With DFT-LDA, we obtain for CdPbSeTe in #156 (remark: doubtful) a m_e* of 0.34 m0.
Calculations on monoclinic WO3 in #14 (applied [010]–[100] shear of +3.6%) with r²SCAN (remark: doubtful: the cells may differ in a second way, such as a distortion that only some of them made, so their differences needn't come from the stated change) yield a m_e* of 0.42 m0. Experiment gives unstrained WO3 (P21/c) an electron mass of 0.9 m_e (298 K, approximate value).
With GGA-PBEsol, we obtain for Ba3SnTa2O9 in #164 (remark: doubtful) a m_e* of 1.34 m0.
With PBEsol+D3, we obtain for InGa2Al3P6 in Cm (+1.6% uniaxial strain along [001]) a m_e* of 0.33 m0.
With GGA-PBEsol, we obtain for PbSnO3 in #74 a m_e* of 0.87 m0.
With SCAN, we obtain for Sc3In3GaN7 in #160 (+1.5% (0001) biaxial strain) a m_e* of 0.34 m0.
Calculations on Pb5CdS4Se2 in #12 with GGA-PBEsol (remark: doubtful) yield a m_e* of 0.22 m0.
With GGA-PBE, we obtain for ZrSiC2 in #156 (remark: doubtful) a m_e* of 0.52 m0.
Calculations on BaZrS3 in #156 with optB88-vdW yield a m_e* of 0.90 m0.
With GGA-PBE, we obtain for ZnTe in #186 a m_e* of 0.09 m0. Experimentally, ZnTe (F-43m) has an electron mass of 0.13 m_e.
With MS2, we obtain for ordered Ge0.5Si2.5N4 in #6 (-3% (010) biaxial strain) a m_e* of 0.49 m0.
With r²SCAN, we obtain for Ba2ZrTiO6 in Pmm2 (+1.5% uniaxial strain along [001], other dimensions held) a m_e* of 0.82 m0.
Calculations on Na2GeO3 in Cmc21 (at 10 GPa) with r²SCAN yield a m_e* of 0.44 m0.
Calculations on zinc-blende InP in F-43m (-1.2% biaxial strain in the (001) plane) with RPBE yield a m_e* of 0.06 m0. When unstrained InP (zincblende, F-43m) is measured, the electron mass is 0.077 m_e (300 K).
Calculations on cubic Sr2MgWO6 (P = 2 GPa) with r²SCAN (remark: doubtful) yield a m_e* of 1.15 m0.
Calculations on Cs3Cl2Br in Immm (-3.6% uniaxial strain along [100]) with r²SCAN yield a m_e* of 0.39 m0.
With GGA-PBEsol, we obtain for In3Al3P2As4 in Cm (-0.8% biaxial strain in the (010) plane) a m_e* of 0.08 m0.
Calculations on Cd2MgS3 in #156 with WC yield a m_e* of 0.16 m0.
With GGA-PBEsol, we obtain for Cu2CN2 in #139 (remark: doubtful: the gap is so narrow that the bands may be inverted) a m_e* of 0.68 m0.
With GFN1-xTB (tight binding), we obtain for ordered Sn0.2Si0.8C in #8 (uniaxial strain ε = +1% along [010]) (remark: doubtful) a m_e* of 0.42 m0.
With DFT-LDA, we obtain for ordered Na0.5Li0.5TaSe3 in #146 (remark: doubtful) a m_e* of 0.27 m0.
With PBE+D3(BJ), we obtain for ordered GaTe0.5Se0.25S0.25 in #6 a m_e* of 0.29 m0.
With r²SCAN, we obtain for MgCdZn2O4 in P1 a m_e* of 0.24 m0.
Calculations on ordered Mo0.5W0.5Se1.25Te0.75 in #156 with rev-vdW-DF2 yield a m_e* of 0.73 m0.
Calculations on Pb2ZrSnO6 in #107 with GGA-PBEsol yield a m_e* of 0.32 m0.
Calculations on PbGeSi4N8 in #6 with GFN1-xTB (tight binding) yield a m_e* of 1.55 m0.
With mBJ, we obtain for TaNbS5 in #8 a m_e* of 0.71 m0.
With r²SCAN, we obtain for ordered Sn0.75Ge0.25O in #4 (under biaxial strain of -3% in the (010) plane, other dimensions fixed) a m_e* of 0.33 m0.
Calculations on ordered W0.25Mo0.75S1.75Se0.25 in #156 (+1% (0001) biaxial strain) with GGA-PBEsol yield a m_e* of 0.65 m0.
With r²SCAN, we obtain for Pb2TiSnO6 in #107 (-0.8% (001) biaxial strain) a m_e* of 0.34 m0.
Calculations on Li2ZnSnSe4 in #82 (+2% (001) biaxial strain) with GGA-PBEsol yield a m_e* of 0.24 m0.
With GGA-PBE, we obtain for GaBP2 in R3m a m_e* of 0.32 m0.